| compound | symmetry | theory | remark | result | experiment |
|---|---|---|---|---|---|
| rock salt yttrium monosulfide | Fm-3m, cubic | r²SCAN | - | a 5.526 Å | a = 5.466 Å (NaCl type) |
| CeRu2Si2 | I4/mmm | MS2 | - | net magnetization 0.18 μ_B/atom | - |
| CuFeS2 | I-42d | BEEF-vdW | - | mean atomic volume 18.6 Å^3/atom | volume = 18.22 Å³/atom (diffraction) |
| alpha-potassium ytterbium tungstate | - | r2SCAN+rVV10 | in its own antiferromagnetic order | net magnetization 0.00 μ_B/atom | - |
| terbium iron garnet (Tb3Fe5O12) | - | optB86b-vdW | 4f moments left out | net magnetization 0.25 μ_B/atom | saturation moment per atom = 0.91 μB (garnet) |
| B2 CoAl | Pm-3m | revPBE | - | modulus of elasticity in shear (isotropic) 115 GPa; Young's modulus of a randomly oriented polycrystal 282 GPa; isotropic Poisson's ratio 0.228; C11 290 GPa; C12 114 GPa; C13 114 GPa | Young's modulus = 294 GPa (B2) |
| B2 TiNi | Pm-3m | GGA-PBEsol | - | C33 194 GPa; C44 52.4 GPa; C66 52.4 GPa | C44 = 40 GPa (B2) |
| C15 HfV2 | Fd-3m | PBE0 | - | bulk modulus 124 GPa | bulk modulus = 117 GPa (sound velocity) |
| pyrite FeS2 | Pa-3 | HSE | - | calculated E_gap 2.71 eV | - |
| β-pyrochlore RbOs2O6 | - | r²SCAN | - | a 10.120 Å | a = 10.114 Å (β-pyrochlore) |
| L10 TiRh | - | r2SCAN+D3 | - | v_L 5.77 km/s; shear wave velocity 2.53 km/s; Debye temperature 349 K | TiRh (phase not stated): Debye temperature = 383 K (calorimetric) |
| Cr5Ge3 | I4/mcm, tetragonal | DFT-LDA | - | mean atomic volume 12.0 Å^3/atom | - |
| Na3Li(SO4)2·6H2O | R3c, rhombohedral | vdW-DF3-opt2 | - | a 8.381 Å; lattice parameter c 30.062 Å | a = 8.44, c = 30.19 Å |
| cubic yttrium oxide | Ia-3, cubic | LAK | - | v_L 6.90 km/s; shear wave velocity 3.67 km/s; Debye temperature 491 K | longitudinal speed of sound = 6.66 km/s (cubic, polycrystal, 298 K, resonance), transverse speed of sound = 3.67 km/s (polycrystal, 99.99% dense, ultrasonic pulse-echo), Debye temperature = 460 K (approximate) |
| lanthanum hafnate pyrochlore | - | r2SCAN+rVV10 | the highest polar mode's | TO phonon wavenumber at the Brillouin zone centre 502 cm⁻¹ | - |
| pyrite-type manganese disulfide | - | GGA-PBE | - | E_form -0.35 eV atom⁻¹ | formation enthalpy = -223.8 kJ/mol (hauserite, 298.15 K) |
| tellurobismuthite (bismuth telluride) | - | r2SCAN0 | - | E_form -0.26 eV atom⁻¹ | formation enthalpy = -77.4 kJ/mol (298 K) |
| CeRhIn5 | P4/mmm | PET-OMat, Reuss's bound at 300 K, on a structure that the potential relaxed and DFT didn't | - | bulk modulus 63 GPa | bulk modulus = 78.4 GPa (tetragonal HoCoGa5 type, powder, 295 K, high-pressure x-ray diffraction) |
| B19 TiPd | - | revPBE | - | a 4.619 Å; b-axis lattice constant 2.818 Å; lattice parameter c 4.927 Å | a = 4.55 Å (powder, X-ray diffraction, on the paper's own axes) |
| silver tungstate | Pnn2, orthorhombic | revPBE+D3 | without LO-TO splitting | top zone-centre optical mode 858 cm⁻¹ | Ag2WO4 (Fd-3m): highest zone-centre phonon = 912 cm⁻¹ (powder, micro-Raman) |
| Ag2GeS3 | Cmc21 | vdW-DF3-opt2 | - | mean atomic volume 22.2 Å^3/atom | volume = 22.06 Å³/atom (diffraction) |
| strontium azide | Fddd, orthorhombic | revPBE+D3 | - | calculated E_gap 3.75 eV | - |
| B1 strontium telluride | - | AM05 | - | C33 79.7 GPa; C44 14.9 GPa; C66 14.9 GPa | - |
| α-niobium dioxide | I41/a, tetragonal | revPBE | - | bulk modulus 196 GPa | bulk modulus = 235 GPa |
| perovskite barium stannate | - | r²SCAN | - | calculated E_gap 1.47 eV | band gap = 3.1 eV (perovskite) |
| rubidium cobalt fluoride | Pm-3m, cubic | r²SCAN | - | mean atomic volume 13.9 Å^3/atom | - |
| 3R-silver indium oxide | - | vdW-DF2 | - | a 3.403 Å; lattice parameter c 19.488 Å | a = 3.277, c = 18.887 Å (3-layer polytype, powder XRD) |
| NdScO3 | Pnma | HSE | - | static dielectric constant ε_0 23.3 | static permittivity = 27 (polycrystal, 298 K) |
| NbMn2 Laves phase | - | GGA-PBEsol | in its own antiferromagnetic order | net magnetization 0.00 μ_B/atom | - |
| magnesium ferrite | Imma, orthorhombic | PBE0 | of the electrons alone, at long wavelengths | RI 2.15; refractive index anisotropy (Δn) 0.0637 | MgFe2O4 (spinel, Fd-3m): refractive index = 2.35 (at 589 nm) |
| orthorhombic europium(III) fluoride | - | BLYP | - | a 6.419 Å; b-axis lattice constant 7.119 Å; lattice parameter c 5.056 Å | a = 6.623, b = 7.018, c = 4.396 Å (293 K, X-ray diffraction, on the paper's own axes) |
| MnBr2 | P-3m1 | vdW-DF3-opt2 | - | a 3.817 Å; lattice parameter c 6.177 Å | a = 3.869 Å (CdI2 type) |